1. Co (cobalt metal) in Fd-3m: DFT (r2SCAN) Voigt-Reuss-Hill Poisson ratio ν_VRH 0.305, polycrystalline longitudinal elastic wave velocity vl 6.053 km s⁻¹, S-wave velocity of the polycrystalline material 3.206 km s⁻¹, θD from elastic constants 476.2 K [measured: Co (P63/mmc): transverse speed of sound 3.04 km/s, Debye temperature 445 K (compiled low-temperature limit); Co (hcp, P63/mmc): longitudinal speed of sound 5730 m/s (293 K); Co (hexagonal, P63/mmc): Poisson's ratio 0.31]
2. ordered AlP0.6As0.4 in R3m: MACE-MPA-0 (machine-learned potential) bulk modulus B 91 GPa
3. GeBi2S2Te2, 2D sheet, uniaxially strained in-plane by +3.2%, normal to a shortest lattice vector, remaining dimensions unchanged: DFT (PBEsol) lowest zone-center optical phonon frequency (negative if imaginary) 35.94 1/cm
4. TaVCo6 in P-6m2: DFT (PBEsol) enthalpy of formation -0.2 eV/atom
5. Ca2AsH in P-6m2, under 6 GPa pressure: DFT (r2SCAN) volume per atom 25 Å³/atom
6. gray tin (elemental tin), [001] axis strained uniaxially by -0.8%: PW91 calculated band gap 0.0 eV [measured: unstrained Sn (α, Fd-3m): band gap 0.0 eV (0 K)]
7. MnCl2 (manganous chloride) in R-3m, lattice parameters set to CoCl2 values: hybrid DFT (HSE06) calculated band gap 4.1 eV
8. Tl in P63/mmc: DFT (PBEsol) (remark: doubtful: the k-mesh, or the interpolation on it, may be too coarse; without LO-TO splitting) top zone-centre optical mode 88 1/cm
9. Ge3Sn2SiN8 in Pm: PET-OMat-S (machine-learned potential) enthalpy of formation -0.1 eV/atom
10. spinel zinc indate in Fd-3m, [001] axis strained uniaxially by -2.4%: PET-MAD-S 1.6 (machine-learned potential) strain energy per atom 2.889 meV atom⁻¹, longitudinal stress in uniaxial tension (+) or compression (−) -2.912 GPa
11. B7N2P3As2 in Imm2: DFT (PBE) calculated band gap 0.3 eV
12. Y3Sn6N11 in P4bm: PET-OMAD-S (machine-learned potential) volume per atom 16 Å³/atom
13. ordered Ge1.5Si1.5N4 in C2, (010) biaxial strain, ε = +1.2%: DFT (PBE) maximum first-shell bond length around germanium 1.891 Å, strain perpendicular to the (010) plane -1.241 %
14. La3AgSiS7 in P63, (0001) biaxial strain, ε = -1.5%: DFT (PBE) (remark: doubtful) CBM effective mass 1.02 m₀
15. HfZrNbN3 in P3m1, (0001) biaxial strain, ε = +1.5%: DFT (PBE) average DOS within approximately ±0.2 eV of the Fermi level 0.363 states/eV per atom, strain energy per atom 6.918 meV atom⁻¹, direction-averaged in-plane stress σip (positive for tension) 6.247 GPa
16. A-lanthanum sesquioxide: DFT (PBEsol) (remark: doubtful) direction-averaged hole mass mh (harmonic mean) 1.560 m₀
17. Sc3Ta3Al2N2 in Amm2, [100] axis strained uniaxially by +2%: MACE-MPA-0 (machine-learned potential) volume per atom 16 Å³/atom
18. Li4CoZnIn2 in R3m, (10-10) biaxial strain, ε = +1.6%: WC calculated band gap 0.0 eV
19. TaVN2 in Pmm2: DFT (PBEsol) enthalpy of formation -1.3 eV/atom
20. AuAg2Cu2In7 in P2, under 2 GPa pressure: PET-OMAD-S (machine-learned potential) volume per atom 19 Å³/atom
21. Ni2AgSn in Fm-3m, -1.5% uniaxial strain along [111]: PET-MAD-S 1.6 (machine-learned potential) strain energy per atom 1.933 meV atom⁻¹, longitudinal stress in uniaxial tension (+) or compression (−) -2.914 GPa
22. ordered In2S1.5Te1.5 in Cm, (100) biaxial strain, ε = -3%: MACE-MPA-0+D3(BJ) (machine-learned potential) volume per atom 26 Å³/atom
23. PbZrO3 in Amm2: vdW-DF-cx volume per atom 15 Å³/atom [measured: volume 14.36 Å³/atom (diffraction)]
24. VPO4F in C2/c: PBE+U lattice parameter along the a axis 7.224 Å, unit cell dimension b 7.403 Å, c-axis lattice parameter 7.294 Å, cell angle beta (conventional cell) 117.7 degrees
25. LiCaAlSb2 in Pmmm: PET-OMat-S (machine-learned potential) (remark: without LO-TO splitting) top zone-centre optical mode 339 1/cm
26. Mg2SnGeO6 in R3, [1-100]–[0001] shear strain: +4.5%: DFT-LDA strain energy per atom 5.457 meV atom⁻¹, τ 3.692 GPa
27. PtPdNi2Si4 in Pm, -1% biaxial strain in the (010) plane: DFT-LDA average DOS within approximately ±0.2 eV of the Fermi level 0.309 states/eV per atom, strain energy per atom 1.695 meV atom⁻¹, direction-averaged in-plane stress σip (positive for tension) -1.881 GPa
28. Ni3CoB4 in Pm: WC average DOS within approximately ±0.2 eV of the Fermi level 0.535 states/eV per atom
29. Ba2BiNbO6 in I4/m: DFT (PBEsol) volume per atom 15 Å³/atom
30. rock-salt titanium(III) nitride, (001) biaxial strain, ε = +1.2%: MEAM (force field) volume per atom 10 Å³/atom [measured: unstrained TiN (Fm-3m): volume 9.49 Å³/atom (diffraction)]
31. CaMgV2O6 in Cmcm: PBE+U volume per atom 11 Å³/atom
32. LaLuY2O6 in Pm, [010] axis strained uniaxially by -2%: hybrid DFT (HSE06) calculated direct gap Eg,dir 5.388 eV